When AgSrAs (space group P6<sub>3</sub>/mmc) (under uniaxial strain of +2.4% in the [1-100] direction) is calculated with MACE-MPA-0 (machine-learned potential), the atomic volume is 25.7 Å^3/atom. Measurements on unstrained AgSrAs (P63/mmc) find a volume of 24.55 Å³/atom (diffraction).